Computed values

Crystal	Space group	Case	Theory	Remark	Calculated E_gap [eV]	measured
fcc Cu	-	-	AM05	-	0.00	band gap = 0 eV (a metal, no gap)
WMoO6	Cmm2	+1.5% uniaxial strain along [001]	WC	-	0.94	-
W₃Si	P4₂/nbc, No. 133	-	PBEsol	-	0.00	W3Si (A15, Pm-3n): band gap = 0 eV (a metal, no gap)
CdI2-type MgCl₂	-	-	GW (G₀W₀@PBE)	-	8.22	MgCl2 (R-3m): band gap = 7.5 eV (estimated from Cl K X-ray emission and absorption spectra)
In3Ga3NAs5	Pm	-	PBE+D3(BJ)	-	0.00	-
2H-GaAs	-	-	PBE+D4	-	0.48	GaAs (cubic, F-43m): band gap = 1.4 eV (298 K)
HgGeSb₂Te₅	P3m1, No. 156	-	HSE06	-	0.00	-
TaVO₅	I4mm, No. 107	-	PBE	doubtful: the gap is so narrow that the bands may be crossed or inverted	0.14	-
PbSe	-	sheet, +2.4% biaxial strain in its plane	optB88-vdW	-	1.48	-
InVTe4	P-6m2	spins ferromagnetic	LDA (VWN)	-	0.00	-
Ti₆ZnSn	P6̄m2, No. 187	under biaxial strain of +0.5% in the (112̄0) plane	HSE06	-	0.00	-
WReSe₄	P6̄m2, No. 187	at p = 2 GPa	LDA	-	0.00	-